Calculated properties

compound & space group & system & functional & remark & result & measured \\
\hline
Sr2LaNbO6 & R-3 & on the lattice of Ba2LaNbO6 & r²SCAN & - & static dielectric constant ε$_{0}$ 80.2 & unstrained Sr(La0.5Nb0.5)O3 (alloy, P21/c): static permittivity = 27.5 (ceramic, at 8.3 GHz) \\
monoclinic disilver carbonate & - & at 2.5 gigapascals & PBEsol & without LO-TO splitting & highest Γ-point phonon frequency 1510 1/cm & - \\
AlB2-type chromium diboride & - & +0.75% shear deformation between [1-100] and [11-20] & r²SCAN+SOC & - & near-Fermi-level density of states (DOS, window half-width ≈ 0.2 eV) 0.399 states/eV per atom; maximum spin magnetic moment on a single atom 2.164 μ_B; largest magnitude of the atomic orbital moment μ$_{L}$ 0.010 μ_B & unstrained CrB2 (hexagonal C32 (AlB2-type), P6/mmm): ordered moment = 0.5 μB (single crystal, for Cr, neutron scattering) \\
chalcopyrite magnesium silicon nitride & I-42d, No. 122 & - & HISS & - & theoretical direct band gap 5.703 eV & MgSiN2 (Pna21): smallest direct gap = 6.35 eV (film, optical transmittance) \\